Calculated properties

SnSe in I4/m, (110) surface, 12.1 Å film by mBEEF => electron affinity (EA) 3.94 eV [experiment: SnSe (orthorhombic (GeS-type, Pnma)): electron affinity = 4.03 eV ((100) face, photoemission plus optical absorption)]
ZrSi2 in C2/c, Na substituting for Zr, 1 in 10 by r²SCAN => a-axis lattice constant 3.699 angstrom, cell length b 14.94 angstrom, unit cell dimension c 3.668 angstrom, average bond length at the dopant site (10 nearest neighbors) 2.830 angstrom, volume change per atom 0.804 %